First-principles data

With hybrid DFT (HSE06), we obtain for MgGa2SiN4 (space group Pmn21) an E_form of -0.90 eV per atom. With DFT (r2SCAN), we obtain for the holmium thallium nitride Ho3TlN (space group No. 221) an E_form of -1.14 eV per atom. Calculations on W7Al intermetallic (space group No. 229) with DFT (r2SCAN) yield an E_form of 0.09 eV per atom. With DFT (r2SCAN), we obtain for the titanium platinum silicide TiPtSi (space group No. 62) an E_form of -1.07 eV per atom. With hybrid DFT (HSE06), we obtain for the scandium molybdenum oxide Sc2MoO6 (space group No. 136) an E_form of -2.89 eV per atom. Calculations on HfTa3Ga2 intermetallic (space group No. 42) with DFT (r2SCAN) yield an E_form of -0.36 eV per atom. Calculations on the neodymium aluminum germanide Nd3AlGe3 (space group No. 44) with DFT (r2SCAN) yield an E_form of -0.84 eV per atom. Calculations on hexagonal Gd(OH)3 with DFT (r2SCAN) yield an E_form of -2.06 eV per atom. With r²SCAN+rVV10, we obtain for the barium niobium oxide Ba3NbO6 (space group No. 1) an E_form of -2.93 eV per atom. With rev-vdW-DF2, we obtain for LaHCl2 (space group No. 194) an E_form of -1.99 eV per atom. With DFT (r2SCAN), we obtain for Mg2B (space group P-3m1) an E_form of -0.07 eV per atom. Calculations on Ba3Zr2O7 (space group I4/mmm) with DFT (r2SCAN) yield an E_form of -3.48 eV per atom. With r²SCAN+rVV10, we obtain for ordered Mg0.5Cd0.5Se (space group No. 122) an E_form of -1.09 eV per atom. With DFT (r2SCAN), we obtain for TiPt8 intermetallic (space group No. 139) an E_form of -0.49 eV per atom. With r²SCAN+rVV10, we obtain for the potassium neodymium telluride KNdTe2 (space group No. 166) an E_form of -1.68 eV per atom. Calculations on BaSn(PO4)2 (space group No. 12) with DFT (r2SCAN) yield an E_form of -2.59 eV per atom. Calculations on the strontium bismuth manganese oxide SrBiMn2O6 (space group No. 107) with DFT (r2SCAN) yield an E_form of -2.15 eV per atom. Calculations on La4ThSb5 (space group I4/m) with DFT-PBEsol yield an E_form of -1.21 eV per atom. With DFT (r2SCAN), we obtain for the yttrium thorium phosphide Y3ThP4 (space group No. 65) an E_form of -1.85 eV per atom. Calculations on the zirconium tantalum boride ZrTaB4 (space group No. 191) with DFT (r2SCAN) yield an E_form of -0.89 eV per atom. With r²SCAN+rVV10, we obtain for the barium zinc antimonide Ba2ZnSb2 (space group No. 72) an E_form of -1.07 eV per atom. With DFT (r2SCAN), we obtain for Li9SrAl3 intermetallic (space group No. 12) an E_form of -0.10 eV per atom. With r²SCAN+rVV10, we obtain for rock-salt PrN (space group Fm-3m) an E_form of -1.57 eV per atom. As measured, it has a formation enthalpy of -321.3 kJ/mol (powder, 298 K, oxide melt solution calorimetry). With r²SCAN+rVV10, we obtain for Ni4Sb3Se5 (space group No. 146) an E_form of -0.31 eV per atom.